- monoclinic AlNbO4 in C2/m, substitutional Sn impurity at the Nb site (Sn(Nb)), 25% Sn doping: PBE0@PBE calculated widest band gap in the vicinity of the Fermi level 3.327 eV, calculated ε(lowest unoccupied) − ε(highest occupied) 2.842 eV, cell spin magnetic moment 1 μ_B, maximum local spin moment 0.415 μ_B
- monoclinic La6SiP2S3 in C2/m, neutral P-on-S antisite defect (P(S)) (site 1 of 2), 36 atoms per supercell, pure elements as reference: HSE06 (remark: doubtful: it includes the strain energy of another functional's geometry) defect formation enthalpy ΔH_f 1.21 eV
- Au4ZnGe in Fddd, (010) surface, 8.9 Å film: HSE06 workfunction 4.90 eV
- trigonal TiPd7Cu4 in P-3m1: LDA density of states within about 0.4 eV of the Fermi energy 0.656 states/eV per atom
- monoclinic ScCuSSe in C2/m, (100) surface, d_slab = 12.4 Å: HSE06 calculated bandgap 1.70 eV
- orthorhombic Sc4CSeS2 in Cmmm: HISS polycrystalline transverse sound velocity 4.545 km/s, elastic Debye temperature θ_D 582.7 K
- CsCdVCl6 in P312, neutral H interstitial, 27-atom cell, from the pure elements: r2SCAN (remark: doubtful: the cells may be in different spin or electronic states, so their differences needn't come from the stated change) defect formation enthalpy ΔH_f 0.18 eV
- orthorhombic YScGe2 in Pmc2_1: PBEsol bulk modulus B_0 92 GPa
- rhombohedral Ca2NiCu in R3m: LDA (remark: doubtful) avg. Fermi velocity v_F 3.907 10⁵ m/s
- Zr2Pt2Ga in C2/c, (100) surface, 4.4 Å film: r2SCAN workfunction 3.60 eV
- MgPd2As in Cmcm, (001) surface, 14.4 Å film: PBEsol workfunction 4.21 eV
- orthorhombic ordered AlP0.5As0.5 in Pca2_1: r2SCAN lattice parameter along the a axis 6.840 Å, b lattice parameter 6.845 Å, unit cell dimension c 6.839 Å
- CoBr2 in P-3m1: r2SCAN maximum local spin moment 2.605 μ_B [lab value: ordered moment = 2.8 μB (hexagonal, for Co, neutron diffraction)]
- Zr2NbSe6, ultrathin sheet: GFN1-xTB (tight binding) density of states within about 0.4 eV of the Fermi energy 0.946 states/eV per atom
- rhombohedral Nb3Mo4 in R-3: SCAN+rVV10 (remark: doubtful: it includes the strain energy of another functional's geometry) ΔE_f -0.13 eV per atom
- UGeO4 in I41/a, (001) surface, 8.2 Å film: PBEsol+U (remark: doubtful: it includes the strain energy of another functional's geometry) surface energy γ 0.50 J/m^2
- trigonal CaY2Te3 in P-3m1: MS0 density of states within about 0.4 eV of the Fermi energy 0.372 states/eV per atom
- monoclinic GeO2: PET-OMAD-S (machine-learned potential) cell volume per atom 9.3 Å3/atom [lab value: GeO2 (P42/mnm): volume = 9.21 Å³/atom (diffraction)]
- CaAl2Se4, (100)-oriented slab, film thickness ~7 Å, plane indexed on the ordered lattice, S replacing the outermost Se atoms: TASK valence band maximum below the vacuum level 6.75 eV
- Y2Sc2BBr5 in C2/m, neutral Sc-on-Y antisite, 30-atom cell: LDA density of states within about 0.4 eV of the Fermi energy 0.417 states/eV per atom
- cubic Sr2CaRuO6 in Fm-3m: LDA (remark: not the ground state; doubtful) ΔE_f -2.64 eV per atom
- rhombohedral La2FeZnO6 in R-3, neutral missing O atom (v(O)), 40 atoms per supercell, pure elements as reference: r2SCAN defect formation enthalpy ΔH_f 2.30 eV
- Hg5S2Se3 in Cm: Stillinger-Weber (force field) elastic Debye temperature θ_D 179.1 K
- tetragonal ordered Cd0.4Hg0.4Zn0.2S in I-4m2, (100) surface, d_slab = 8.1 Å: SevenNet-l3i5+D3(BJ) (machine-learned potential) surface energy γ 0.47 J/m^2
- CaPtAl in Pbcm, (010) surface, 15.1 Å film: r2SCAN calculated bandgap 0.00 eV
- tetragonal ordered TaW0.5Mo0.5 in P4/mmm, (110) surface, d_slab = 9.1 Å: r2SCAN workfunction 4.78 eV
- Mg4Pd5Cu in P4/mmm, (101) surface, 12.3 Å film: HSE12 calculated bandgap 0.00 eV
- trigonal ordered Cd0.5Hg0.5S0.5Se0.5 in P3m1, neutral missing Hg atom (v(Hg)) (next to 3 S and 1 Se), 36 atoms per supercell, pure elements as reference: AM05 (remark: doubtful: it includes the strain energy of another functional's geometry) defect formation enthalpy ΔH_f 2.42 eV
- Li2MgGeTe4 in I-4, I substituting for Te, 1 in 16: HSE06 lattice parameter along the a axis 6.440 Å, unit cell dimension c 12.26 Å, average nearest-neighbor distance at the 4-coordinate dopant site 2.889 Å, relative change in mean atomic volume 1.388 %
- orthorhombic FeCo5Pt4 in Amm2: PET-OMat-S (machine-learned potential) cell volume per atom 13.2 Å3/atom
- orthorhombic Rb2ZnPo2 in Ibam, neutral missing Po atom (v(Po)), 30 atoms per supercell, pure elements as reference: PET-MAD-S 1.6 (machine-learned potential) defect formation enthalpy ΔH_f 2.58 eV
- In4BiSb3S8 in R-3m: AM05 (remark: doubtful: it includes the strain energy of another functional's geometry) ΔE_f -0.35 eV per atom